Benchmark for NpFe2 (Fd-3m)

Net moment
- expt.: 0.867 μB (saturation moment per atom, cubic Laves phase (MgCu2 type), magnetization)
- calculated, r2SCAN-L: 0.615 μB/atom
- calculated, DFT (PBEsol): 0.311 μB/atom
- calculated, DFT-LDA: 0.217 μB/atom

Lattice constant a
- expt.: 7.144 Å (Laves phase, polycrystal)
- expt.: 7.14 Å (C15 Laves (MgCu2 type))
- expt.: 7.144 Å (diffraction)
- calculated, DFT (PBEsol): 6.801 Å

Volume
- expt.: 15.19 Å³/atom (diffraction)
- calculated, DFT (PBEsol): 13.11 Å³/atom
- calculated, MACE-MPA-0 (machine-learned potential): 15.28 Å³/atom
- calculated, PET-OMat-S (machine-learned potential): 13.58 Å³/atom